DFT results

formula, symmetry, case, lab value, functional, remark, calculated band gap [eV]
Ca3MgCdO5, Cm, -, -, hybrid DFT (HSE06), -, 4.04
RbErZnSe3 (rubidium erbium zinc selenide), Cmcm, -, -, hybrid DFT (HSE06), 4f levels left out, 3.06
Lu2Mg3O6, Fddd, -, -, DFT (r2SCAN), -, 4.67
RbK2NaMg6Sn2O12, C2/m, -, -, hybrid DFT (HSE06), -, 4.66
ordered Hf0.75Ti0.25O2, I-42m, -, -, hybrid DFT (HSE06), -, 5.16
Ti2W3N5, Cm, -, -, hybrid DFT (HSE06), -, 0.00
MgSc8SiS10, C2/m, -, -, DFT (r2SCAN), -, 0.00
Be2SnGeP4, P2221, -, -, an optimally tuned hybrid with spin-orbit coupling, -, 1.59
Ga4Sb2O9, Pbam, -, -, hybrid DFT (HSE06), -, 4.09
La8GaTa6TcO32, P1, -, -, r²SCANh, -, 2.17
HfCu2P2 (hafnium copper phosphide), P-3m1, -, -, DFT (r2SCAN), -, 0.00
OsSi2P4, Cm, -, -, an optimally tuned hybrid with spin-orbit coupling, -, 0.89
Be13C5N2, C2, -, -, r²SCANh, -, 2.38
Ba6Mg11F34 (barium magnesium fluoride), P-1, -, -, hybrid DFT (HSE06), -, 9.04
rutile germanium dioxide, P42/mnm, -, band gap 4.68 eV (rutile), G0W0 with spin-orbit coupling, -, 4.49
bismuth oxide, P-4, -, "Bi2O3 (monoclinic alpha (JCPDS 71-2274), P21/c): band gap 2.79 eV (powder, UV-vis diffuse reflectance)", hybrid DFT (HSE06), -, 0.67
KScTe2 (potassium scandium telluride), R-3m, -, -, hybrid DFT (HSE06), -, 1.56
Be2AsBr, I-42d, -, -, DFT (r2SCAN), -, 2.63
RbK6Li5Ba5Zn6GeF36, Cm, -, -, r²SCAN0, -, 6.58
Y2O2Se, P-3m1, -, -, hybrid DFT (HSE06), -, 3.18
InSiO3, C2/c, -, -, hybrid DFT (HSE06), -, 3.56
CsIn2AsSe2, P-4m2, -, -, G0W0 with spin-orbit coupling, -, 1.69
GdHf16(PN4)(CN2)9N14, P3, -, -, hybrid DFT (HSE06), -, 3.13
Ba3Sc2O6 (barium scandium oxide), I4/mmm, -, -, hybrid DFT (HSE06), -, 3.42
RbSnP, P63mc, -, -, hybrid DFT (HSE06), -, 1.20
Pt4Sb (platinum antimonide), I4/m, -, -, DFT (PBEsol), -, 0.00
Sr2Ce2O5 (strontium cerium oxide), Cmcm, -, -, hybrid DFT (HSE06), -, 2.07
Nb2Rh9Te2 (niobium rhodium telluride), I4mm, -, -, DFT (r2SCAN), -, 0.00
YCuMg3S5 (yttrium copper magnesium sulfide), Cmcm, -, -, hybrid DFT (HSE06), -, 2.49
ordered Mg0.5Zn0.5Te, I-42d, -, -, DD-r²SCANH with spin-orbit coupling, -, 2.96
W4Sb(N2)(N3)23, P1, non-spin-polarized, -, HSE06+D3, -, 0.97
Mg2Zn5O7 (magnesium zinc oxide), P21, -, -, hybrid DFT (HSE06), -, 3.26